Simulation summary

Zr2CO [Fd-3m, cubic]
functional: DFT (r2SCAN)
mean density of states in a window of roughly ±0.4 eV centred on EF: 0.267 states/eV per atom

ZrGeSiO6 [P2, monoclinic], at 10 gigapascals
functional: DFT-PBEsol
computed minimum direct band gap: 4.752 eV

TiSi [Cmmm], +1% biaxial strain in the (100) plane
functional: DFT-PBE
mean density of states in a window of roughly ±0.2 eV centred on EF: 0.595 states/eV per atom
E_strain: 1.398 meV per atom
mean in-plane stress (negative in compression): 1.794 GPa

SnCdO2 [P4mm, tetragonal], with the lattice vectors of SnMgO2
functional: HSE06@PBE
computed bandgap energy: 0.97 eV

zinc silicon nitride [R3m, rhombohedral]
functional: DFT-PBE
mean atomic volume: 10.8 Å³/atom

SnGeSeTe, sheet, -0.8% uniaxial strain in its plane, at right angles to a shortest lattice vector
functional: DFT (LDA)
lattice parameter a: 4.161 angstrom
unit-cell edge length b: 4.433 angstrom
mean nearest-neighbor separation: 2.681 angstrom
thickness between the outermost atoms: 2.815 angstrom
minimum distance from Se to its nearest neighbors: 2.660 angstrom
largest Se–ligand distance in the first coordination shell: 2.676 angstrom

Ru4Ge3Si [R3, rhombohedral], -0.5% (0001) biaxial strain
functional: rev-vdW-DF2
remark: doubtful: the gap is so narrow that the bands may be crossed or inverted
computed minimum direct band gap: 0.255 eV

GeSc2Se2Te2 [Imm2]
functional: DFT-PBEsol
mean atomic volume: 25.4 Å³/atom

PbGe2SiO8 [Cmm2, orthorhombic]
functional: DFT-PBEsol
orientationally averaged effective hole mass (harmonic average): 1.444 m0
isotropic shear modulus μ (Hill approximation): 106.3 GPa
isotropic Young's modulus in the Voigt–Reuss–Hill (VRH) scheme: 273.4 GPa

Zr2PbSiO8 [I-4m2]
functional: DFT (r2SCAN)
remark: doubtful: it includes the strain energy of another functional's geometry
formation energy: -2.74 eV atom⁻¹

In2MoO6 [P42/mnm, tetragonal]
functional: DFT-PBE
formation energy: -1.65 eV atom⁻¹

Zn6S2Se3Te [P3m1], +3% shear strain between [0001] and [1-100]
functional: PBE+D3(BJ)+U
orientationally averaged effective hole mass (harmonic average): 0.320 m0

cubic LaAlO3 [Pm-3m]
functional: DFT-PBE
mean atomic volume: 11.2 Å³/atom
experimental value: volume 11.11 Å³/atom (diffraction)

Ag3Ga4 [Amm2, orthorhombic]
functional: PET-MAD-S 1.6 (machine-learned potential)
minimum optical phonon frequency ω_min at the Γ point (imaginary modes negative): -32.84 cm-1

HgBiO2 [P63/mmc, hexagonal], at 3 gigapascals
functional: BLYP
mean atomic volume: 19.7 Å³/atom

Gd2RuMnO6 [Fm-3m, cubic]
functional: DFT (LDA)
remark: doubtful
mean density of states in a window of roughly ±0.2 eV centred on EF: 0.680 states/eV per atom
spin polarization around the Fermi energy: -55.91 %

HfO2 [P42/nmc], -2.4% biaxial strain in the (001) plane
functional: DFT-PBEsol
remark: without LO-TO splitting
highest-frequency Γ mode without LO–TO splitting: 725 cm-1
experimental value: unstrained HfO2 (P21/c): highest zone-centre phonon 773 cm⁻¹ (Raman scattering)

In2PAs [R3m, rhombohedral], uniaxial strain ε = +2% along [11-20]
functional: LAK
E_strain: 2.910 meV per atom
tension-positive uniaxial stress: 1.651 GPa

BaFe2PbO6 [P4/mmm, tetragonal]
functional: DFT-PBE
mean atomic volume: 12.2 Å³/atom

Li2CuBi [Fm-3m, cubic], at 8 gigapascals
functional: r2SCAN+D3(BJ)
mean density of states in a window of roughly ±0.2 eV centred on EF: 0.278 states/eV per atom
mean Fermi velocity ⟨vF⟩: 7.933 10⁵ m/s

MgNi [Pm-3m]
functional: DFT-PBE
remark: without LO-TO splitting
highest-frequency Γ mode without LO–TO splitting: 273 cm-1

PtPd3Ni2Si3 [Amm2, orthorhombic]
functional: PET-OMat-S (machine-learned potential)
mean atomic volume: 13.4 Å³/atom

Pd3Ge [Pm-3m, cubic]
functional: PET-OMat-S (machine-learned potential)
longitudinal wave velocity of the polycrystalline aggregate: 4.791 km/s
aggregate shear-wave velocity VS: 2.315 km/s
Debye temperature derived from elastic moduli: 312.8 K

CdZnO2 [P3m1, trigonal]
functional: PET-OMat-S+D3(BJ) (machine-learned potential)
elastic modulus C44: 18.78 GPa
Voigt-Reuss-Hill Poisson ratio ν_VRH: 0.395
longitudinal wave velocity of the polycrystalline aggregate: 4.836 km/s
aggregate shear-wave velocity VS: 2.015 km/s
Debye temperature derived from elastic moduli: 279.7 K